Computed values

With SCAN+rVV10, we obtain for NdHI₂ in P6₃/mmc, No. 194 a net spin moment of 0.75 Bohr magnetons per atom. With DFT-PBEsol, we obtain for CrGeS₂ in R-3m, No. 166 (remark: not the ground state) a net spin moment of 0.69 Bohr magnetons per atom. With BLYP, we obtain for MoCo₂ in Immm, No. 71 (under biaxial strain of +1% in the (001) plane) a net spin moment of 0.37 Bohr magnetons per atom. Calculations on MnCu4In in F-43m (+3% uniaxial strain along [110]) with SCAN+rVV10 yield a net spin moment of 0.70 Bohr magnetons per atom. With SOGGA11, we obtain for BaSr2NiO4 in C2/c a net spin moment of 0.25 Bohr magnetons per atom. With DFT (r2SCAN), we obtain for MnAu5 in P-62m (+4.5% shear strain between [0001] and [1-100]) a net spin moment of 0.75 Bohr magnetons per atom. With HSE12, we obtain for L12 Ni₃In (+2.4% [001] uniaxial strain) a net spin moment of 0.37 Bohr magnetons per atom. With hybrid DFT (HSE06), we obtain for Sm₆ZnCu₂Al₃ in Cmmm, No. 65 a net spin moment of 3.00 Bohr magnetons per atom. With r2SCAN+SOC, we obtain for Co₂NiAl in P4/mmm, No. 123 (at a pressure of 6 GPa) a net spin moment of 0.77 Bohr magnetons per atom. With MS0, we obtain for CsCl-type cobalt monosilicide in Pm-3m, No. 221 (uniaxial ε_[001] = +1%, ε⊥ = 0) a net spin moment of 0.47 Bohr magnetons per atom. With DFT (LDA), we obtain for Fe₂Pd in Cmmm, No. 65 a net spin moment of 1.52 Bohr magnetons per atom. Calculations on Sr₂LaRu₃O₉ in P-3m1, No. 164 with SOGGA yield a net spin moment of 0.27 Bohr magnetons per atom. With MS-PBEl, we obtain for MgFeNi2C in P4/mmm (-1.5% uniaxial strain along [100], other dimensions held) a net spin moment of 0.35 Bohr magnetons per atom. With DFT (r2SCAN), we obtain for CsNdS₂ in P6₃/mmc, No. 194 (under biaxial strain of -3% in the (0001) plane) a net spin moment of 0.75 Bohr magnetons per atom. With DFT (LDA), we obtain for V2MoS5Te in P3m1 (on the lattice of W2MoS5Te) a net spin moment of 0.15 Bohr magnetons per atom. With PBEsol+U, we obtain for Ni₂TaPO₇ in Cm, No. 8 (remark: not the ground state) a net spin moment of 0.36 Bohr magnetons per atom. With r2SCAN-L, we obtain for L10 iron platinum in P4/mmm, No. 123 a net spin moment of 1.69 Bohr magnetons per atom. Experimentally, it has a net moment of 1.7 μB/atom. Calculations on MgTaCo2 in P4/mmm (-0.8% biaxial strain in the (001) plane) with DFT (LDA) yield a net spin moment of 0.00 Bohr magnetons per atom. Calculations on Gd₃C in Immm, No. 71 with PBEsol+SOC yield a net spin moment of 5.65 Bohr magnetons per atom. Calculations on chromium monogermanide in P2₁3, No. 198 with rev-vdW-DF2 yield a net spin moment of 0.47 Bohr magnetons per atom. With rMGGAC, we obtain for oxygen in P4₂/mnm, No. 136 a net spin moment of 1.00 Bohr magnetons per atom. Calculations on YbLuCo₄ in I-4m2, No. 119 with hybrid DFT (HSE06) yield a net spin moment of 0.87 Bohr magnetons per atom. Calculations on CoCuPt8 in Cmmm with SOGGA yield a net spin moment of 0.31 Bohr magnetons per atom. With vdW-DF2, we obtain for CuC₄N₂H₄Cl₂ in C2/m, No. 12 (at a pressure of 6 GPa) a net spin moment of 0.08 Bohr magnetons per atom. With hybrid DFT (HSE06), we obtain for CuSnO2 in P63/mmc a net spin moment of 0.39 Bohr magnetons per atom. Calculations on rutile VO2 in P42/mnm (+1.5% biaxial strain in the (110) plane, other dimensions held) with rev-vdW-DF2 yield a net spin moment of 0.33 Bohr magnetons per atom. With DFT-PBEsol, we obtain for Zr₂Co₂FeNi in C2/m, No. 12 (in the unit cell of Zr₂Co₂NiPd) a net spin moment of 0.40 Bohr magnetons per atom. Calculations on V2TiWS8 in Pmm2 with DFT (LDA) yield a net spin moment of 0.08 Bohr magnetons per atom. With DFT-PBEsol, we obtain for CsNaMoCl6 in P312 a net spin moment of 0.22 Bohr magnetons per atom. Calculations on WFe₂Ni in I4/mmm, No. 139 with r2SCAN+SOC yield a net spin moment of 0.88 Bohr magnetons per atom. With r2SCAN-L, we obtain for Co2AuCu in P4/mmm a net spin moment of 0.89 Bohr magnetons per atom. With HISS, we obtain for PbRuTeO6 in P312 (+2% biaxial strain in the (0001) plane) a net spin moment of 0.22 Bohr magnetons per atom.